According to PBE+D3(BJ), Mo<sub>2</sub>S<sub>3</sub>Se (Pmn2<sub>1</sub>, #31) has a lattice constant a of 3.179 Å, a lattice constant b of 12.28 Å and a lattice constant c of 5.499 Å.

At the DFT (r2SCAN) level, a Ge<sub>Si</sub> center in hexagonal VSi<sub>2</sub> (16.7% Ge doping) shows a lattice constant a of 4.575 Å, a lattice constant c of 6.363 Å, a mean distance from the doped site to its 10 nearest neighbours of 2.595 Å and a change in volume per atom of 2.487 %.

At the DFT (PBE) level, a C<sub>N</sub> center (site 4 of 6) in AlInN<sub>2</sub> (P3m1, #156) (1/18 substitution) shows a lattice constant a of 3.336 Å, a lattice constant c of 16.56 Å, a mean distance from the doped site to its 4 nearest neighbours of 2.146 Å and a change in volume per atom of 0.301 %.

At the DFT (PBE) level, a P<sub>C</sub> center (site 1 of 3) in Ta<sub>4</sub>C<sub>3</sub> (R3m, #160) (1/12 substitution) shows a lattice constant a of 3.170 Å, a lattice constant c of 30.88 Å, a mean distance from the doped site to its 6 nearest neighbours of 2.372 Å and a change in volume per atom of 2.889 %.

According to DFT (r2SCAN), CdPbSSe (R3m, #160) has a lattice constant a of 4.042 Å, a lattice constant c of 21.05 Å, a density of 7.202 g/cm³, a mean distance to the nearest neighbour of 2.830 Å and a shortest distance between two atoms of 2.688 Å.

At the PBE+D3(BJ) level, a P<sub>S</sub> center (site 1 of 3) in ZrHfS<sub>3</sub>Se (P3m1, #156) (1/12 substitution) shows a lattice constant a of 3.644 Å, a lattice constant c of 11.50 Å, a mean distance from the doped site to its 3 nearest neighbours of 2.575 Å and a change in volume per atom of -1.321 %.

According to DFT (PBEsol), Fe substituting for Sn in a sheet of SnSb2Te4 (1 in 4) has a lattice constant a of 4.269 Å, a height between the outermost atoms of 10.93 Å, a mean distance from the doped site to its 6 nearest neighbours of 2.802 Å and a change in area per atom of -0.939 %.

According to DFT (r2SCAN), ZnSiPAs (Cc) has a lattice constant a of 7.762 Å, a lattice constant b of 7.763 Å, a lattice constant c of 6.574 Å, a density of 4.117 g/cm³, a mean distance to the nearest neighbour of 2.308 Å and a β of the conventional cell of 125.7 °.

At the DFT (PBE) level, SiO<sub>2</sub> (C2, #5) shows a lattice constant a of 7.659 Å, a lattice constant b of 12.05 Å and a lattice constant c of 4.957 Å.

At the DFT (r2SCAN) level, a Bi<sub>Te</sub> center (next to 1 Ag, 1 Al and 2 Cd) in AlCd<sub>2</sub>AgTe<sub>4</sub> (Pmm2, #25) (1/16 substitution) shows a lattice constant a of 4.475 Å, a lattice constant b of 9.116 Å, a lattice constant c of 6.516 Å, a mean distance from the doped site to its 4 nearest neighbours of 2.777 Å and a change in volume per atom of 0.043 %.

At the DFT (PBEsol) level, alpha-Ta<sub>2</sub>C (P-3m1, #164) shows a lattice constant a of 3.097 Å, a lattice constant c of 4.924 Å, a density of 15.19 g/cm³, a mean distance to the nearest neighbour of 2.180 Å and a shortest distance between two atoms of 2.180 Å. Experiment gives it a = 3.091 Å (α, hexagonal) and a density of 15.1 g/cm³ (298 K).

At the PBE+D3(BJ) level, a Hg<sub>Ga</sub> center (next to 1 Ga and 3 Se) in Ga<sub>2</sub>SeS (P-6m2, #187) (1/16 substitution) shows a lattice constant a of 3.712 Å, a lattice constant c of 15.61 Å, a mean distance from the doped site to its 4 nearest neighbours of 2.629 Å and a change in volume per atom of 0.181 %.

According to DFT (PBEsol), CuPt-ordered Ga2AsSb (R3m) has a lattice constant a of 4.177 Å, a lattice constant c of 20.48 Å, a density of 5.411 g/cm³, a mean distance to the nearest neighbour of 2.513 Å and a shortest distance between two atoms of 2.464 Å.

At the DFT (PBE) level, wurtzite BP shows a lattice constant a of 3.200 Å, a lattice constant c of 5.306 Å, a density of 2.950 g/cm³, a mean distance to the nearest neighbour of 1.964 Å and a mean distance from P to its 4 nearest neighbours of 1.970 Å. In experiments on BP (cubic, F-43m), the density is 2.97 g/cm³.

According to DFT (PBE), AlScN<sub>2</sub> (Pmn2<sub>1</sub>, #31) has a lattice constant a of 3.338 Å, a lattice constant b of 5.982 Å and a lattice constant c of 4.892 Å.

At the DFT (PBE) level, GeSiO4 (Cmmm) shows a lattice constant a of 6.126 Å, a lattice constant b of 6.202 Å and a lattice constant c of 2.801 Å.

At the DFT (PBE) level, NaHFCl (R3m) shows a lattice constant a of 4.074 Å, a lattice constant c of 15.93 Å, a density of 1.707 g/cm³, a mean distance to the nearest neighbour of 1.604 Å and a shortest distance between two atoms of 1.019 Å.

According to DFT (r2SCAN), a sheet of MoSSe has a lattice constant a of 3.251 Å, a lattice constant b of 5.624 Å, a mean distance to the nearest neighbour of 2.445 Å, a height between the outermost atoms of 3.345 Å and a mean distance from S to its 3 nearest neighbours of 2.409 Å.

At the DFT (PBE) level, a Fe<sub>Zr</sub> center in cubic perovskite ZrBaO<sub>3</sub> (14.3% Fe doping) shows a lattice constant a of 4.193 Å, a mean distance from the doped site to its 6 nearest neighbours of 2.016 Å and a change in volume per atom of -2.453 %.

According to DFT (r2SCAN), a Mo<sub>Zr</sub> center in Ti<sub>2</sub>Zr (P-6m2, #187) (1/12 substitution) has a lattice constant a of 4.715 Å, a lattice constant c of 2.923 Å, a mean distance from the doped site to its 11 nearest neighbours of 2.912 Å and a change in volume per atom of -1.012 %.

According to DFT (PBEsol), an Au<sub>Co</sub> center (next to 2 Co, 2 Pt and 6 Si) in PdPtCo<sub>2</sub>Si<sub>4</sub> (Pm, #6) (1/8 substitution) has a lattice constant a of 5.302 Å, a lattice constant b of 3.428 Å, a lattice constant c of 5.859 Å, a mean distance from the doped site to its 10 nearest neighbours of 2.619 Å and a change in volume per atom of 2.197 %.

According to DFT (PBE), a Zr<sub>Hf</sub> center (site 2 of 3) in TiHf<sub>5</sub>N<sub>6</sub> (P-3m1, #164) (1/20 substitution) has a lattice constant a of 3.191 Å, a lattice constant c of 15.57 Å, a mean distance from the doped site to its 6 nearest neighbours of 2.284 Å and a change in volume per atom of 0.122 %.

At the DFT (r2SCAN) level, GeSiCSn (Pm) shows a lattice constant a of 6.510 Å, a lattice constant b of 3.691 Å and a lattice constant c of 9.141 Å.

At the DFT (PBEsol) level, La<sub>2</sub>SbBi (R-3m, #166) shows a lattice constant a of 4.597 Å, a lattice constant c of 22.52 Å, a density of 7.353 g/cm³, a mean distance to the nearest neighbour of 3.241 Å and a shortest distance between two atoms of 3.231 Å.

According to DFT (PBEsol), a La<sub>Hf</sub> center in HfO<sub>2</sub> (P4<sub>2</sub>/nmc, #137) ((001)-oriented, in-plane biaxial strain of +0.5%, 1 of 8 sites doped) has a lattice constant a of 3.570 Å, a lattice constant c of 5.262 Å, a mean distance from the doped site to its 4 nearest neighbours of 2.368 Å and a change in volume per atom of 2.763 %.

At the DFT (PBE) level, sulvanite-type TaCu<sub>3</sub>S<sub>4</sub> (P-43m, #215) shows a lattice constant a of 5.567 Å. As measured, TaCu3S4 (P-43m) has a = 5.504 Å (powder).

At the PBE+D3(BJ) level, ZrV2O6H2 (P-3m1) shows a lattice constant a of 5.794 Å, a lattice constant c of 5.538 Å, a density of 3.002 g/cm³, a mean distance to the nearest neighbour of 1.705 Å and a mean spacing of the layers of 5.538 Å.

According to DFT (PBEsol), Al<sub>2</sub>AsSb (P2, #3) has a lattice constant a of 5.935 Å, a lattice constant b of 5.930 Å and a lattice constant c of 9.327 Å.

According to DFT (PBE), In<sub>3</sub>La (Pm-3m, #221) has a lattice constant a of 4.801 Å, a density of 7.251 g/cm³, a mean distance to the nearest neighbour of 3.395 Å and a shortest distance between two atoms of 3.395 Å. Measurements on it find a = 4.732 Å.

According to DFT (PBE), a W<sub>Ta</sub> center in Al<sub>9</sub>NbTa<sub>2</sub> (Fmmm, #69) (1/6 substitution) has a lattice constant a of 5.445 Å, a lattice constant b of 8.557 Å, a lattice constant c of 16.34 Å, a mean distance from the doped site to its 12 nearest neighbours of 2.820 Å and a change in volume per atom of -0.655 %.

At the r²SCAN+D3(BJ) level, Al<sub>4</sub>Se<sub>3</sub>S (P3m1, #156) shows a lattice constant a of 7.393 Å and a lattice constant c of 16.28 Å.

At the DFT (PBEsol) level, Ni substituting for Ti in tetragonal SrTiO3 (I4/mcm) (1 in 8) shows a lattice constant a of 5.471 Å, a lattice constant c of 7.772 Å, a mean distance from the doped site to its 6 nearest neighbours of 1.897 Å and a change in volume per atom of -1.467 %.